Calculated properties

orthorhombic As2Br3Ca6Cl3 (Pmmm, No. 47), (001) plane strained biaxially by -4.5% by HSE06 => calculated minimum direct band gap 2.244 eV
hexagonal GaInO3 (P63/mmc, No. 194) by MACE-MPA-0+D3(BJ) (machine-learned potential) => atomic volume 11.8 Å³/atom; vs experimental value: volume = 11.42 Å³/atom (diffraction)